DFT-LDA predicts that Fe$_2$PtNi [Pmmm] has a density of states within about 0.2 eV of the Fermi level of 0.756 states/eV per atom, a mean Fermi velocity of 3.404 10⁵ m/s, a spin polarisation near the Fermi level of -22.51 % and a largest spin moment on one atom of 2.569 μB.

As measured, ZnSnSb2 (I-42d) has a band gap of 0.4 eV. HSE06 hybrid DFT gives ZnSnSb2 [I-42d] a computed band gap of 0.59 eV.

DFT (PBEsol) predicts that O3-potassium chromium disulfide (-3.6% biaxial strain in the (0001) plane, other dimensions held) has a magnetic moment of 0.75 μB per atom.

LAK predicts that W3ReS4Te4 [Pm] has a density of states within about 0.4 eV of the Fermi level of 0.282 states/eV per atom.

When CoPd3 (phase not stated) at ambient pressure is measured, the saturation moment per atom is 0.85 μB (extrapolated to 0 K and infinite field, magnetic induction). r2SCAN meta-GGA predicts that CoPd$_3$ [P6$_3$/mmc] (at 4 GPa) has a magnetic moment of 0.79 μB per atom.

r2SCAN meta-GGA predicts that Mn2SeSO8 [Amm2] (+2% biaxial strain in the (001) plane) has a longest distance from Se to its first shell of neighbours of 1.675 Å and a strain normal to the (001) plane of -1.710 %.

When MoIr (Pmma) is measured, the band gap is 0 eV (a metal, no gap). PW91 predicts that MoIr [P-6m2] has a computed band gap of 0.00 eV.

DFT (PBE) gives CrFeCl$_4$ [Cm] a magnetic moment of 1.31 μB per atom.

MACE-MPA-0 (machine-learned potential) gives FeCuPdNi [Pmm2] a volume of 12.8 Å³ per atom.

r2SCAN meta-GGA predicts that ordered GaP$_{0.5}$Sb$_{0.5}$ [Cm] (on the lattice of In2PSb) has a density of states within about 0.2 eV of the Fermi level of 0.333 states/eV per atom.

HSE06 hybrid DFT predicts that hexagonal perovskite NaBa$_3$Ru$_2$O$_9$ (remark: not the ground state) has a largest spin moment on one atom of 1.272 μB.

PET-OMAD-S (machine-learned potential) predicts that Si4CGe3 [Amm2] (+1.5% uniaxial strain along [100]) has a volume of 18.2 Å³ per atom.

Measurements on MgZnO2 (alloy, P63mc) find a band gap of 4.5 eV (film). GW (G₀W₀@PBE) predicts that MgZnO2 [R-3m] has a computed smallest direct gap of 4.939 eV.

r2SCAN meta-GGA gives Zn$_3$CdS$_2$SeTe [Cm] (+0.5% biaxial strain in the (001) plane) an energy relative to the unstrained cell of 0.319 meV/atom and a mean in-plane stress, positive in tension of 0.526 GPa.

PW91 predicts that ordered Ga$_{0.375}$Al$_{0.625}$As [P3m1] (P3m1 order with 38% unlike pairs) (remark: doubtful: it includes the strain energy of another functional's geometry) has an energy relative to the P3m1 order with 25% unlike pairs of 0.476 meV/atom.

PBE+D3(BJ) predicts that VSnS$_2$Se$_2$ [P3m1] (+1.6% biaxial strain in the (0001) plane, other dimensions held) has a density of states within about 0.2 eV of the Fermi level of 0.460 states/eV per atom, a spin polarisation near the Fermi level of 79.00 %, a largest spin moment on one atom of 1.216 μB, an energy relative to the unstrained cell of 4.724 meV/atom and a mean in-plane stress, positive in tension of 2.203 GPa.

Measurements on MgTiO3 (geikelite, R-3) find a formation enthalpy of -1572.8 kJ/mol (298.15 K). r2SCAN meta-GGA predicts that MgTiO3 [C2/m] has a formation energy of -3.18 eV per atom.

DFT (PBEsol) predicts that Re$_3$Pd$_5$ [Pmm2] has a density of 15.75 g/cm³, a mean distance to the nearest neighbour of 2.692 Å, a lattice constant a of 2.719 Å, a lattice constant b of 4.436 Å, a lattice constant c of 9.537 Å and a mean distance from the Pd site to its 12 nearest neighbours of 2.733 Å.

PET-OMAD-S (machine-learned potential) gives SiGeC$_4$N$_8$ [P-43m] a formation energy of -0.02 eV per atom.

As measured, LiAl (cubic, Fd-3m) at ambient pressure has a = 6.373 Å. As measured, LiAl (δ, cubic, Fd-3m) at ambient pressure has a density of 1.725 g/cm³. r2SCAN meta-GGA predicts that beta-LiAl [Fd-3m] (at 12 GPa) has a lattice constant a of 5.983 Å, a density of 2.104 g/cm³, a mean distance to the nearest neighbour of 2.591 Å, a shortest distance from Al to its first shell of neighbours of 2.591 Å, a longest distance from Al to its first shell of neighbours of 2.591 Å and a change in volume of -15.51 %.

r²SCAN+rVV10 gives K$_5$AgS$_3$ [P-62m] (remark: doubtful) a hole mass (harmonic mean over directions) of 3.997 m_e.

DFT (PBEsol) predicts that CoCu [P-6m2] has a formation energy of 0.16 eV per atom.

PET-OMAD-S (machine-learned potential) gives MoNbN$_2$ [R-3m] (remark: doubtful: it relaxed to a cell whose proportions differ from the given one's by over 8%; without LO-TO splitting) a highest zone-center phonon of 552 cm⁻¹.

PET-OMat-S (machine-learned potential) gives Ca$_3$LaSi$_8$ [P-4m2] a volume of 21.2 Å³ per atom.